Simulation summary

Within r2SCAN+rVV10, the (11-21) facet of SnGaSe2 (space group P3m1) (remark: may be polar) is found to have a surface energy of 0.5 J/m2.
Within r2SCAN, RhV4 (space group C2/m) is found to have a magnetic moment of 0.0 μB/atom.
Al2SiO5 (space group P42/mnm) was studied in HSE06, where its calculated band gap equals 5.1 eV. In experiments on Al2SiO5 (Pnma), the band gap is 9.1 eV (single crystal, XPS valence edge plus core-level electron energy loss onset).
B-V2O5 (space group C2/c) was studied in GW (G₀W₀@r2SCAN), where its calculated band gap equals 2.5 eV. In experiments on V2O5 (Pmmn), the band gap is 2.1 eV.
The (110) facet of Ni2La5SrN6 (space group P4/mmm) was studied in r2SCAN, where its surface energy equals 0.8 J/m2.
NiMg2P2 (space group P6_3/mmc) was studied in r2SCAN+rVV10, where its volume equals 15 Å³/atom.
FeCuBaF6 (space group P2_1/c) was studied in r2SCAN+U (remark: the magnetic order is undecided), where its largest atomic moment equals 3.40 μB, its magnetisation equals 0.00 T and its lead of parallel spins over the best other order equals -20 meV per magnetic atom.
Within r2SCAN+rVV10, Zr3CsF13 (space group R-3m) is found to have a volume of 17 Å³/atom.
NbAgSiS4 (space group P4_122) was studied in r2SCAN+rVV10 (remark: the magnetic order is undecided), where its largest atomic moment equals 0.21 μB, its magnetisation equals 0.00 T, its size of the spin polarisation at Fermi level equals 0.00 % and its lead of parallel spins over the best other order equals -1 meV per magnetic atom.
Cu5Ir3 (space group Cmmm) was studied in r2SCAN, where its formation energy equals 0.2 eV/atom.
Within r2SCAN, AlMgBO4 (space group Pnma) is found to have an electronic permittivity by r2SCAN of 2.82.
Within r2SCAN, Sc2B (space group Pmmm) is found to have a formation energy of -0.4 eV/atom.
Al4Co8FeZr3 (space group Pm-3m) was studied in r2SCAN, where its formation energy equals -0.4 eV/atom.
Sc2CF2 (space group P-3m1) was studied in r2SCAN+rVV10, where its density equals 3.83 g/cm³, its energy above competing phases equals -69 meV/atom and its cohesive energy equals 6.30 eV/atom.
Al17Ni9O34 (space group C2/m) was studied in r2SCAN+U, where its density equals 4.30 g/cm³ and its energy above competing phases equals 121 meV/atom.
Within r2SCAN+rVV10, Ga2BiO5 (space group C2/c) is found to have a magnetic moment of 0.0 μB/atom.
In2B (space group P21/c) was studied in r2SCAN, where its volume equals 21 Å³/atom.
Fe3CoCs3O8 (space group P3m1) was studied in HSE06, where its largest atomic moment equals 3.68 μB, its magnetisation equals 0.00 T and its lead of parallel spins over the best other order equals -440 meV per magnetic atom.
Sr2CuNiCoFeN4 (space group P1) was studied in r2SCAN, where its density equals 5.62 g/cm³, its cohesive energy equals 4.42 eV/atom and its states at Fermi level equals 0.222 per eV per atom.
Within r2SCAN+rVV10, NiMnTiHfSi2 (space group P2_1/m) is found to have a bulk modulus of 159 GPa.
CrB2 (space group P6_3/mmc) was studied in r2SCAN, where its volume equals 8 Å³/atom. When CrB2 (P6/mmm) is measured, the volume is 7.82 Å³/atom (diffraction).
MnSr2OS3 (space group P1) was studied in r2SCAN, where its formation energy equals -2.0 eV/atom.
Within r2SCAN, Sn2Ru4CoMn (space group P4/mmm) is found to have a volume of 15 Å³/atom.
SnAl2MgO6 (space group P1) was studied in r2SCAN, where its density equals 4.66 g/cm³ and its cohesive energy equals 5.70 eV/atom.